We ran PBE+D3(BJ) on MoSSe [P-6m2] (at 1 GPa) (remark: without LO-TO splitting) and found that its top zone-centre optical mode is 459 cm⁻¹. When MoSSe (P3m1) is measured, the highest zone-centre phonon is 442 cm⁻¹ (film, 1 layer, 10 K, Raman).
When zinc-blende InAs [F-43m] (+3% biaxial strain in the (110) plane) is calculated with SevenNet-l3i5 (machine-learned potential) (remark: without LO-TO splitting), the top zone-centre optical mode is 196 cm⁻¹. Measurements on unstrained InAs (F-43m) find a highest zone-centre phonon of 221.8 cm⁻¹ (polycrystal, 295 K, micro-Raman).
We ran SevenNet-l3i5 (machine-learned potential) on ordered ZnSe0.75Te0.25 [P3m1] (remark: without LO-TO splitting) and found that its top zone-centre optical mode is 207 cm⁻¹.
We ran DFT (PBE) on In2GaP3 [C2221] (remark: without LO-TO splitting) and found that its top zone-centre optical mode is 338 cm⁻¹.
We ran MACE-MPA-0 (machine-learned potential) on a two-dimensional (2D) nanosheet of PbO (+1% in-plane biaxial strain) (remark: without LO-TO splitting) and found that its top zone-centre optical mode is 403 cm⁻¹.
We ran PBE+D3(BJ) on a two-dimensional (2D) nanosheet of Bi2Te3 (-1% in-plane biaxial strain) (remark: without LO-TO splitting) and found that its top zone-centre optical mode is 154 cm⁻¹.
We ran rVV10 on Au5HCl4 [I4/mmm] (remark: without LO-TO splitting) and found that its top zone-centre optical mode is 211 cm⁻¹.
When ordered ScGa0.5Al0.5O3 [R3] is calculated with DFT (PBEsol) (remark: without LO-TO splitting), the top zone-centre optical mode is 664 cm⁻¹.
When Al2PAs [P-4m2] is calculated with PET-OMat-S (machine-learned potential) (remark: without LO-TO splitting), the top zone-centre optical mode is 404 cm⁻¹.
When In2GaP2As [Imm2] is calculated with DFT (PBEsol) (remark: without LO-TO splitting), the top zone-centre optical mode is 332 cm⁻¹.
We ran PET-MAD-S 1.6 (machine-learned potential) on TiSi [Cmmm] (-1.6% strain applied along the [001] axis) (remark: without LO-TO splitting) and found that its top zone-centre optical mode is 377 cm⁻¹.
We ran PET-OMat-S (machine-learned potential) on SiC7 [P-43m] (+0.8% biaxial strain in the (001) plane) (remark: without LO-TO splitting) and found that its top zone-centre optical mode is 1183 cm⁻¹.